{"compound": "TiSiC₂", "space_group": "R3m", "system": "-1% strain applied along the [0001] axis", "method": "WC", "volume [A^3/atom]": 12}
{"compound": "Pb3CdTe4", "space_group": "Pmmm", "system": "-1% biaxial strain in the (001) plane", "method": "r2SCAN", "volume [A^3/atom]": 33}
{"compound": "CsLi₂F₃", "space_group": "I4/mmm", "method": "r2SCAN", "computed E_gap [eV]": 8.1}
{"compound": "GaSF", "space_group": "P3m1", "method": "HSE06+D3", "volume [A^3/atom]": 20}
{"compound": "Al₅P₂As₂Sb", "space_group": "R3m", "system": "at 3 GPa", "method": "HSE06", "computed min. direct gap [eV]": 1.612}
{"compound": "Nb₂GaB", "space_group": "Cm", "method": "r2SCAN", "lattice constant a [angstrom]": 5.519, "b-axis lattice constant [angstrom]": 3.186, "lattice parameter c [angstrom]": 7.132, "ρ [g/cm3]": 7.301, "average nearest-neighbor distance [angstrom]": 2.384, "avg. distance from Nb to its 3 NNs [angstrom]": 2.234}
{"compound": "Pt2CuAl3", "space_group": "P-3m1", "method": "r2SCAN", "remark": "without LO-TO splitting", "ω_max(Γ) [cm⁻¹]": 304}
{"compound": "FeSi-type MnSi", "experiment": "highest zone-centre phonon 447 cm⁻¹ (single crystal, 288 K, Raman scattering)", "method": "PBEsol", "remark": "without LO-TO splitting", "ω_max(Γ) [cm⁻¹]": 481}
{"compound": "Mo3S2Se3Te", "space_group": "Cm", "method": "evGW0@PBEsol", "computed E_gap [eV]": 1.1}
{"compound": "Ga₆As₅Sb", "space_group": "P3m1", "method": "TASK", "orientationally averaged effective hole mass (harmonic average) [m_e]": 0.182}
{"compound": "WNi₃", "space_group": "Pm3̄m", "method": "HSE06", "D(E) averaged from about 0.2 eV below to about 0.2 eV above E_F [states/eV per atom]": 0.484, "spin polarization near E_F [%]": 90.96, "largest on-site spin moment [μB]": 0.852}
{"compound": "ordered K₂Se₀.₅Te₀.₅", "space_group": "R3̄m", "method": "mBEEF", "E_form [eV/atom]": -1.2}
{"compound": "Ti2Ru3Al", "space_group": "P4/mmm", "system": "+3.6% biaxial strain in the (001) plane, other dimensions held", "method": "PBEsol", "remark": "doubtful", "D(E) averaged from about 0.2 eV below to about 0.2 eV above E_F [states/eV per atom]": 0.506}
{"compound": "PbGe₃", "space_group": "C2/m", "method": "PBEsol", "bulk modulus B [GPa]": 51}
{"compound": "Al₄N₃P", "space_group": "P4̄3m", "method": "PBEsol", "remark": "without LO-TO splitting", "ω_max(Γ) [cm⁻¹]": 566}
{"compound": "MgTiAuCu", "space_group": "F-43m", "method": "r2SCAN", "room-temperature resistivity [μΩ cm]": 35}
{"compound": "Cd5SSe4", "space_group": "I-4", "method": "PBEsol", "min. optical phonon freq. at Γ (imag. as negative) [cm⁻¹]": 46.72}
{"compound": "CaNi₃B", "space_group": "P4mm", "method": "SevenNet-l3i5 (machine-learned potential)", "Hill-averaged shear modulus G_H [GPa]": 35.54, "aggregate Young's modulus Y (VRH) [GPa]": 98.59, "elastic tensor component C11 [GPa]": 227.3, "elastic tensor component C12 [GPa]": 86.65, "elastic tensor component C13 [GPa]": 125.2, "elastic tensor component C33 [GPa]": 182.3}
{"compound": "V3W5", "space_group": "P4/mmm", "method": "MACE-MPA-0 (machine-learned potential)", "Hill-averaged shear modulus G_H [GPa]": 97.85, "aggregate Young's modulus Y (VRH) [GPa]": 265.5, "elastic tensor component C11 [GPa]": 484.7, "elastic tensor component C12 [GPa]": 207.1, "elastic tensor component C13 [GPa]": 222.5, "elastic tensor component C33 [GPa]": 503.1}
{"compound": "Rb2TeBr4I2", "space_group": "I4/m", "method": "HSE06", "remark": "without LO-TO splitting", "ω_max(Γ) [cm⁻¹]": 180}
{"compound": "BeHF", "space_group": "I2₁2₁2₁", "system": "biaxially strained by -3% in the (100) plane", "method": "PBEsol", "computed min. direct gap [eV]": 6.376}
{"compound": "SrPbCdO₂Br₂", "space_group": "Cm", "method": "HSE06", "computed E_gap [eV]": 3.9}
{"compound": "FePt₂Ni", "space_group": "P4/mmm", "system": "+1% (001) biaxial strain, out-of-plane dimension fixed", "method": "PBEsol+DMFT", "largest local d moment surviving at long times in the paramagnet [μB]": 2.855, "highest instantaneous on-site magnetic moment of the d electrons [μB]": 3.010}
{"compound": "SnPtSSe₃", "space_group": "P3m1", "method": "LDA", "remark": "doubtful: it relaxed to a cell whose proportions differ from the given one's by over 8%; without LO-TO splitting", "ω_max(Γ) [cm⁻¹]": 301}
{"compound": "MgZrIrAl", "space_group": "F-43m", "method": "EV93", "electron band mass [m_e]": 1.28}
{"compound": "Sc3WRu4", "space_group": "P4/mmm", "method": "SOGGA", "volume [A^3/atom]": 15}
{"compound": "KRbTeSe", "space_group": "P3m1", "method": "N12-SX", "volume [A^3/atom]": 41}
{"compound": "CuCdInS₃", "space_group": "Cm", "method": "LDA", "remark": "doubtful: it includes the strain energy of another functional's geometry", "E_form [eV/atom]": -0.6}
{"compound": "ZrPtGe", "space_group": "F4̄3m", "system": "biaxially strained by -1.5% in the (001) plane", "method": "PBEsol", "total energy per atom referenced to zero strain [meV/atom]": 6.016, "⟨σ_∥⟩ (tension positive) [GPa]": -3.181}
{"compound": "Y2HfP3", "space_group": "P-3m1", "method": "HSE06", "min. optical phonon freq. at Γ (imag. as negative) [cm⁻¹]": 98.81}
{"compound": "hexagonal GaP", "system": "biaxially strained by +0.5% in the (112̄0) plane", "experiment": "unstrained GaP (F-43m): volume 20.24 Å³/atom (diffraction)", "method": "MS-B86bl", "volume [A^3/atom]": 21}
{"compound": "ordered SbSe₀.₅S₁.₅", "space_group": "Cm", "method": "LDA", "remark": "doubtful: it includes the strain energy of another functional's geometry", "E_form [eV/atom]": -0.3}